Computed values

r²SCAN+SOC run on hexagonal C2InSeTi4 [#187] finished: volume = 14 A^3/atom
DFT (LDA) run on D019 Ni3Sn finished: calculated band gap Eg = 0.0 eV; vs experiment: band gap 0 eV (metallic, no gap)
PET-OMat-S (machine-learned potential) run on cubic ordered SrSe0.25S0.75 [#221] finished: E_f = -2.1 eV per atom
hybrid DFT (HSE06) run on Ga2AlAsSb2 [P3m1] finished: volume = 27 A^3/atom
SevenNet-0 (machine-learned potential) run on orthorhombic CsF7LuY [#38] finished: E_f = -3.9 eV per atom
DFT (r2SCAN) run on orthorhombic CsF7LuSc [#38] finished: lowest zone-centre optic mode frequency (negative when imaginary) = 56.42 cm^-1, ε∞ (isotropic average) = 2.347, isotropically averaged refractive index n(λ → ∞) = 1.532
DFT (r2SCAN) run on ZrCo2P2 [P-3m1], at 4.5 GPa finished: dilatation ΔV/V = -2.268 %
MACE-MPA-0 (machine-learned potential) run on TiCu4Al [Cmmm] finished: bulk modulus B = 149 GPa